MgAgAlTe3 (Cm, no. 8) was studied in HSE, where its density equals 4.713 g/cm³, its mean distance to the nearest neighbour equals 2.667 Å, its lattice constant a equals 14.85 Å, its lattice constant b equals 4.424 Å, its lattice constant c equals 6.449 Å and its β of the conventional cell equals 115.7 °. Within HISS, HfTiZr4Sn4 (P4/m, no. 83) is found to have a volume of 21.9 Å³/atom. Within r²SCAN-L, rock-salt yttrium monoantimonide (Fm-3m, no. 225) (on the lattice of USb) is found to have a density of states within about 0.2 eV of the Fermi level of 0.104 states/eV per atom. TlSe-type TlInS2 (I4/mcm) was studied in rev-vdW-DF2, where its calculated smallest direct gap equals 0.868 eV. Experimentally, TlInS2 (layered, C2/c) has a smallest direct gap of 2.58 eV (10 K, absorption and reflection spectroscopy). Within r²SCAN, KLiNb2S6 (R3, no. 146) is found to have a lattice constant a of 6.216 Å, a lattice constant c of 23.24 Å, a density of 2.718 g/cm³, a mean distance to the nearest neighbour of 2.443 Å, a shortest distance from K to its first shell of neighbours of 3.229 Å and a longest distance from K to its first shell of neighbours of 3.241 Å. Within r²SCAN, V3Re4Si (Pmmm, no. 47) is found to have a formation energy of -0.40 eV/atom. Ga2Al2NP3 (Cm, no. 8) (+2% biaxial strain in the (100) plane, other dimensions held) was studied in TPSS (remark: doubtful), where its mean electron effective mass equals 0.19 m_e. WMo3S7Te (P3m1, no. 156) was studied in r²SCAN+D3(BJ), where its mean electron effective mass equals 0.42 m_e.